OFR2 run on Ag4SnSb (space group P4/mmm), biaxially strained by +0.5% in the (110) plane finished: density of states N(E) averaged over approximately E_F ± 0.2 eV = 0.337 states/eV per atom, E_strained − E_unstrained = 0.277 meV atom⁻¹, average in-plane stress (σ_xx + σ_yy)/2 (tensile > 0) = 0.482 GPa
DFT (LDA) run on TiPd5Si4 (space group P4/mmm) finished: magnetic moment = 0.00 μB/atom
DFT-HSE06 run on In2GaP3 (space group I-4m2), P = 2 GPa finished: calculated minimum vertical band gap = 1.822 eV
DFT-PBEsol run on Co2FeAl (space group P4/mmm) finished: C12 = 79.57 GPa, C13 = 165.3 GPa, C33 = 276.4 GPa, C44 = 160.4 GPa, maximum site-projected spin moment = 2.723 μB, Poisson's ratio ν_H in the Hill approximation = 0.277; vs experimental value: CoFe0.5Al0.5 (Pm-3m): ordered moment 2.68 μB (film, 10 nm, for Fe, 300 K, XMCD sum rules)
HSE12+SOC run on Cs3F2Br (space group P-3m1), biaxially strained by -1.5% in the (10-10) plane finished: calculated E_g = 5.71 eV
DFT-PBEsol run on CsVSe2 (space group C2/c) finished: bulk modulus = 18 GPa
DFT-HSE06 run on Hf4ZnAlC2 (space group P-6m2) finished: calculated E_g = 0.00 eV
PET-MAD-S 1.6 (machine-learned potential) run on Hf2C (space group P-3m1), on the lattice of Ta2C (remark: without LO-TO splitting) finished: highest phonon wavenumber at q = 0 (without LO–TO splitting) = 632 cm^-1